Calculated properties

| Formula | Space group | Case | Functional | Result | expt. |
|---|---|---|---|---|---|
| Cr$_{4}$Mn$_{3}$O$_{12}$Pb | Im$\bar{3}$ | - | PBE+U | a 7.517 Å | - |
| Zn3HgTe4 | P-43m | at 2 GPa | DFT (PBEsol) | a 6.104 Å; mass per unit volume 6.625 g cm⁻³; average nearest-neighbor distance 2.626 Å; avg. NN distance at the Zn site (4 neighbors) 2.607 Å | - |
| rubidium-intercalated graphite (C$_{8}$Rb) | - | -0.75% [010] uniaxial strain | DFT (r2SCAN) | a 4.962 Å; b 8.520 Å; unit cell dimension c 22.58 Å; mass per unit volume 2.526 g cm⁻³; average nearest-neighbor distance 1.614 Å; shortest Rb–neighbor distance in the first coordination shell 3.160 Å | C8Rb (KC8 type, Fddd): a = 4.94, c = 22.73 Å (on the paper's own axes) |
| Ag$_{2}$KPS$_{4}$ | I$\bar{4}$2m | 2 GPa | DFT (PBEsol) | a 6.497 Å; unit cell dimension c 7.915 Å; mass per unit volume 4.115 g cm⁻³; average nearest-neighbor distance 2.298 Å; shortest Ag–neighbor distance in the first coordination shell 2.518 Å; maximum first-shell Ag–neighbour separation r$_{max}$ 2.518 Å | Ag2KPS4 (I-42m) at ambient pressure: a = 6.647, c = 8.169 Å (diffraction) |